[LDA] hexagonal LaCO3F [P-62m, hexagonal]: volume = 11.9 Å³/atom
[r2SCAN] orthorhombic GeO2 (germanium dioxide) [Pna21, orthorhombic], -0.5% [100] uniaxial strain: static dielectric constant = 5.1 [measured: unstrained GeO2 (P42/mnm): static permittivity 14.5 (single crystal, in the basal plane, infrared reflectance)]
[LDA] orthorhombic Sc2Se3 (scandium(III) selenide) [Immm, orthorhombic]: formation energy = -1.77 eV/atom
[SCAN+rVV10] tetragonal Ta2Pd3RhAl2 [I4mm, tetragonal]: density of states within about 0.4 eV of the Fermi level = 0.478 states/eV per atom, energy of mixing from TaRh2Al and TaPd2Al in the P4/mmm structure = -6.056 meV/atom
[r2SCAN] monoclinic Ba2SrWO6 [C2/m, monoclinic]: static dielectric constant = 24.8
[PBEsol+SOC] tetragonal CuMnAs [P4/nmm, tetragonal] (remark: not the ground state): magnetic moment = 0.93 μB/atom
[r2SCAN] rhombohedral Cs3K2AgSb2 [R-3m, rhombohedral]: volume = 41.8 Å³/atom
[GW (G0W0@HSE06)] K2LiSb [F-43m]: theoretical smallest direct gap = 2.135 eV
[r²SCAN+D3(BJ)-ATM+SOC] tetragonal TiMo2Pt [P42/mmc, tetragonal]: density of states within about 0.2 eV of the Fermi level = 1.149 states/eV per atom
[SevenNet-l3i5 (machine-learned potential)] rhombohedral K2RbBiF6 [R3, rhombohedral]: elastic constant C44 = 11.93 GPa, highest zone-centre vibration of the computed cell = 419.4 cm⁻¹, energy of mixing from Rb3BiF6 and K3BiF6 in the R3 structure = 2.129 meV/atom, Poisson's ratio (Hill average) = 0.317, longitudinal speed of sound in a polycrystal = 3.310 km/s, transverse speed of sound in a polycrystal = 1.713 km/s
[MGGAC] trigonal barium disilicide [P-3m1, trigonal]: density of states within about 0.2 eV of the Fermi level = 0.233 states/eV per atom, mean Fermi velocity = 5.846 10⁵ m/s
[r2SCAN] monoclinic LiAgIn2Se2S2 [C2, monoclinic]: electron effective mass = 0.19 m_e
[r2SCAN] monoclinic Ba2Ga4Se3STe4 [Pm, monoclinic]: mean distance from Se to its 2 nearest neighbours = 2.435 Å
[rev-vdW-DF2] tetragonal Sr4PbTe5 [I4/m, tetragonal]: hole mass (harmonic mean over directions) = 0.692 m_e
[LDA] hexagonal Ca4Nb2O9 [P63/m, hexagonal]: theoretical smallest direct gap = 4.149 eV
[PET-OMat-S (machine-learned potential)] cubic ordered Ba0.5Sr0.5 [Fd-3m, cubic]: volume = 58.3 Å³/atom
[PBEsol] trigonal NiAl2 [P-3m1, trigonal]: density of states within about 0.2 eV of the Fermi level = 0.399 states/eV per atom, mean Fermi velocity = 6.325 10⁵ m/s, Drude plasma energy (mean over directions) = 6.331 eV, Drude plasma energy (in the basal plane) = 6.322 eV, Drude plasma energy (along c) = 6.347 eV, resistivity times mean free path, ρλ (mean over directions) = 9.585 10⁻¹⁶ Ω m²
[PBEsol] cubic antiperovskite Ni3InC: formation energy = -0.10 eV/atom
[PBEsol] cubic NaCdBi [F-43m, cubic]: formation energy = -0.19 eV/atom
[LDA] monoclinic Hg2Zn2STe2Se [Pm, monoclinic] (remark: doubtful: it includes the strain energy of another functional's geometry): formation energy = -0.33 eV/atom
[PBEsol] ZrPtO4 [I41md]: volume = 11.8 Å³/atom
[r2SCAN] rhombohedral Al4BAs5 [R3m, rhombohedral]: formation energy = -0.39 eV/atom
[HSE03] cubic Sr3InO [Pm-3m, cubic], -2% isotropic strain within the (001) plane: volume = 28.0 Å³/atom
[r²SCAN+rVV10+SOC] Sc3HfTa2P6 [C2/m]: volume = 17.3 Å³/atom